At the vdW-DF-cx level, La4GeAsSe2 (#65) shows a density of states N(E) averaged over approximately EF ± 0.4 eV of 0.363 states/eV per atom. At the TASK level, Cr3Pb3STe5 (#8) shows a density of states N(E) averaged over approximately EF ± 0.4 eV of 0.269 states/eV per atom, a spin polarization near the Fermi level of 99.80 % and a maximum spin magnetic moment on a single atom of 4.144 μB. According to LDA, ScCrO4 (#141) (FM spin arrangement) has a density of states N(E) averaged over approximately EF ± 0.4 eV of 0.441 states/eV per atom, a spin polarization near the Fermi level of 78.86 % and a maximum spin magnetic moment on a single atom of 0.819 μB. At the LDA level, HfSn3S4Se2Te2 (#8) shows a density of states N(E) averaged over approximately EF ± 0.4 eV of 0.270 states/eV per atom. At the PBEsol level, Zn8S3O2SeTe2 (#25) shows a density of states N(E) averaged over approximately EF ± 0.4 eV of 0.118 states/eV per atom. According to HSE06, Mo3Ti2Se7Te3 (P3m1) has a density of states N(E) averaged over approximately EF ± 0.4 eV of 0.342 states/eV per atom. At the HSE06 level, Hf3TaAl2C2 (#164) (P-3m1-ordered, unlike-pair fraction 17%) shows a density of states N(E) averaged over approximately EF ± 0.4 eV of 0.236 states/eV per atom. According to optB88-vdW, LaNi2S4 (#88) (ferromagnetic (110) sheets with alternating magnetization) has a density of states N(E) averaged over approximately EF ± 0.4 eV of 0.728 states/eV per atom and a maximum spin magnetic moment on a single atom of 0.007 μB. According to PBEsol, CrHg3 (I4/mmm) (remark: not the ground state) has a density of states N(E) averaged over approximately EF ± 0.4 eV of 0.487 states/eV per atom, a maximum spin magnetic moment on a single atom of 3.805 μB, a magnetocrystalline anisotropy K per atom (K > 0 for an easy axis) of -0.069 meV per atom, a MAE density (easy axis if positive) of -0.553 MJ/m³, an orbital magnetic moment μL of the most magnetic species of -0.070 μB and a Voigt–Reuss–Hill shear modulus of 7.42 GPa. At the PBEsol level, Ru4PtCu3Al8 (#38) shows a density of states N(E) averaged over approximately EF ± 0.4 eV of 0.323 states/eV per atom. At the LDA level, Sc2MnCdC (#123) shows a density of states N(E) averaged over approximately EF ± 0.4 eV of 0.689 states/eV per atom and a maximum spin magnetic moment on a single atom of 2.067 μB. According to HISS, V6Cr5Tl (#71) (remark: doubtful: the average over energy may be far from the value at the Fermi level itself, and can even change the other way) has a density of states N(E) averaged over approximately EF ± 0.4 eV of 0.488 states/eV per atom. At the HSEsol level, AgAu7CuSn2 (#8) (under uniaxial strain of -2.25% in the [100] direction) shows a density of states N(E) averaged over approximately EF ± 0.4 eV of 0.267 states/eV per atom. At the HSE06 level, MnGe (manganese monogermanide) (#191) (FM spin arrangement) shows a density of states N(E) averaged over approximately EF ± 0.4 eV of 0.381 states/eV per atom, a spin polarization near the Fermi level of -13.18 % and a maximum spin magnetic moment on a single atom of 4.126 μB. Experiment gives MnGe (P213) an ordered moment of 1.81 μB (for Mn, in a model of a helix of constant moment, at 1.8 K, by neutron diffraction, on a powder). At the PBEsol level, Nb3GeO6 (#182) (biaxially strained by +1.6% in the (0001) plane, cell otherwise fixed) shows a density of states N(E) averaged over approximately EF ± 0.4 eV of 0.435 states/eV per atom, an elastic strain energy of 8.949 meV per atom and a ⟨σ∥⟩ (tension positive) of 6.937 GPa. At the LDA level, Cd8Se5STe2 (#22) shows a density of states N(E) averaged over approximately EF ± 0.4 eV of 0.349 states/eV per atom. According to HSE06, ScTaZn4 (P63mc) has a density of states N(E) averaged over approximately EF ± 0.4 eV of 0.812 states/eV per atom. At the WC level, Mn2Fe2PtNi3 (#12) shows a density of states N(E) averaged over approximately EF ± 0.4 eV of 0.917 states/eV per atom and a maximum spin magnetic moment on a single atom of 2.938 μB. According to PBEsol, Mn3NbIn8 (P3m1) (at 10 GPa) has a density of states N(E) averaged over approximately EF ± 0.4 eV of 0.479 states/eV per atom, a spin polarization near the Fermi level of -12.56 % and a maximum spin magnetic moment on a single atom of 3.604 μB. According to HSE03, Lu8AsP3Sb4 (#139) has a density of states N(E) averaged over approximately EF ± 0.4 eV of 0.092 states/eV per atom. At the optB88-vdW level, TaS2 (tantalum disulfide) (#42) (initial space group Cmm2) shows a density of states N(E) averaged over approximately EF ± 0.4 eV of 0.647 states/eV per atom and a ΔE relative to Fmm2 of 0.38 meV per atom. According to WC, RuCrSb2 (Pmc21) (spins up-up-down-down) has a density of states N(E) averaged over approximately EF ± 0.4 eV of 0.717 states/eV per atom and a maximum spin magnetic moment on a single atom of 2.503 μB. At the r2SCAN+D3(BJ) level, ZrTaReMoS8 (#25) (remark: doubtful) shows a density of states N(E) averaged over approximately EF ± 0.4 eV of 0.342 states/eV per atom. At the mTASK level, V2Pt2S6TeSe (#8) shows a density of states N(E) averaged over approximately EF ± 0.4 eV of 0.251 states/eV per atom, a spin polarization near the Fermi level of 43.53 % and a maximum spin magnetic moment on a single atom of 1.678 μB. At the LDA (VWN) level, Ni2GaS4 (#227) shows a density of states N(E) averaged over approximately EF ± 0.4 eV of 0.681 states/eV per atom. According to PBEsol, Sn3As2Se6 (#162) (using the Sn3Sb2Se6 cell parameters) has a density of states N(E) averaged over approximately EF ± 0.4 eV of 0.191 states/eV per atom. According to mBEEF, ordered Sn0.25Si0.75Pb2 (#156) has a density of states N(E) averaged over approximately EF ± 0.4 eV of 0.485 states/eV per atom. At the rMS-RPBEl level, Ti2VMoS8 (Pmm2) shows a density of states N(E) averaged over approximately EF ± 0.4 eV of 0.382 states/eV per atom. At the PBEsol+D3(BJ) level, Au2GeSe3 (#8) shows a density of states N(E) averaged over approximately EF ± 0.4 eV of 0.342 states/eV per atom. According to PBEsol, Pb3SnCd2Te6 (#164) (P-3m1-ordered, unlike-pair fraction 0%) has a density of states N(E) averaged over approximately EF ± 0.4 eV of 0.150 states/eV per atom and a configurational energy (P3m1 ordering taken as zero) of -0.323 meV per atom. At the r2SCAN level, Co4RhNiAl6 (#44) (under uniaxial strain of -1% in the [001] direction) shows a density of states N(E) averaged over approximately EF ± 0.4 eV of 0.350 states/eV per atom, a spin polarization near the Fermi level of 38.57 % and a maximum spin magnetic moment on a single atom of 0.755 μB. According to N12, LuCu2O4 (I41/a) has a density of states N(E) averaged over approximately EF ± 0.4 eV of 0.387 states/eV per atom, a spin polarization near the Fermi level of 30.47 % and a maximum spin magnetic moment on a single atom of 0.217 μB.